Q: What does HSE06 give for Mg2NF [I41/amd] (at 20 GPa)?
A: The computed smallest direct gap is 4.301 eV.

Q: What does PBEsol give for Ba$_{3}$B$_{2}$Hf$_{3}$O$_{12}$ [P$\bar{6}$2m, No. 189]?
A: The computed smallest direct gap is 3.834 eV.

Task: estimate the SCAN0 result for CsCaP [P4/nmm].
Answer: computed smallest direct gap 3.465 eV

Task: estimate the HSE06 result for Al$_{2}$NP [P3m1, No. 156].
Answer: computed smallest direct gap 0.275 eV

Task: estimate the HSE06 result for K$_{3}$P [P6$_{3}$/mmc, No. 194].
Answer: computed smallest direct gap 0.900 eV

Q: What does r2SCAN0 give for CsBaAs [P4/nmm]?
A: The computed smallest direct gap is 2.157 eV.

Task: estimate the HSEsol result for ScGeSbSe$_{4}$ [R3m, No. 160].
Answer: computed smallest direct gap 0.427 eV

Q: What does mTASK give for Mg$_{2}$OS [Pmmn, No. 59] (pressurized to 2 GPa)?
A: The computed smallest direct gap is 5.515 eV.

Task: estimate the HSE06 result for BaSeO$_{3}$ [P2$_{1}$/m, No. 11].
Answer: computed smallest direct gap 5.256 eV

Q: What does CAM-B3LYP give for In$_{3}$GaP$_{2}$As$_{2}$ [Amm2, No. 38]?
A: The computed smallest direct gap is 3.258 eV.

Q: What does HSE06 give for Ba$_{3}$P$_{2}$ [P$\bar{3}$m1, No. 164]?
A: The computed smallest direct gap is 1.091 eV.

Task: estimate the GLLB-SC result for BaSrSi [F$\bar{4}$3m, No. 216].
Answer: computed smallest direct gap 0.888 eV

Q: What does HSE06 give for ScIn$_{2}$AlN$_{4}$ [I$\bar{4}$, No. 82]?
A: The computed smallest direct gap is 2.985 eV.

Task: estimate the HSE06 result for K2SeI4 [I4/mmm] (+2.25% shear strain between [001] and [110]).
Answer: computed smallest direct gap 2.295 eV

Task: estimate the B3LYP+SOC result for Cd$_{2}$Sn$_{2}$AsSb$_{3}$ [C2, No. 5] (uniaxial [100] strain of +1.5%) (remark: doubtful: the k-points may have missed a band edge, or a crossing of bands).
Answer: computed smallest direct gap 0.379 eV

Q: What does r2SCAN0 give for Ag2Cu2TiTe4 [I-42m] (+0.75% biaxial strain in the (001) plane)?
A: The computed smallest direct gap is 2.613 eV, the E$_{strained}$ − E$_{unstrained}$ is 0.537 meV per atom and the mean in-plane stress σ$_{∥}$ (positive = tensile) is 0.426 GPa.

Q: What does r2SCAN give for LiBa$_{4}$CuC$_{2}$O$_{10}$ [I$\bar{4}$2m, No. 121] (uniaxially strained by +1.5% along [100], zero transverse strain)?
A: The computed smallest direct gap is 1.922 eV.

Task: estimate the DD-r2SCANH+SOC result for CsRbInGaO$_{4}$ [I$\bar{4}$, No. 82].
Answer: computed smallest direct gap 5.459 eV

Task: estimate the r2SCAN+rVV10 result for RbAg$_{2}$AuS$_{2}$ [C2/m, No. 12] ((010) plane strained biaxially by -1.6%).
Answer: computed smallest direct gap 2.301 eV

Q: What does HSE06 give for RbC$_{2}$O$_{2}$ [C2/m, No. 12]?
A: The computed smallest direct gap is 4.337 eV.

Task: estimate the HSE06 result for CaSnN2 [I-42d].
Answer: computed smallest direct gap 2.391 eV and hole conductivity effective mass (directional harmonic mean) 0.884 m_0
Experimentally, CaSnN2 (R-3m) has a band gap of 2.3 eV (UV-vis diffuse reflectance).

Q: What does DD-RSH-CAM give for NaCaLaF$_{6}$ [P3, No. 143] ((0001) plane strained biaxially by -1%)?
A: The computed smallest direct gap is 13.59 eV.

Task: estimate the r2SCAN+D4 result for 10H-SiC [P3m1] (at 16 GPa).
Answer: computed smallest direct gap 3.566 eV
In experiments on SiC (cubic, F-43m) at ambient pressure, the smallest direct gap is 6.0 eV (300 K).

Q: What does HISS give for Mg2Cd4TeSSe4 [#12]?
A: The computed smallest direct gap is 0.755 eV.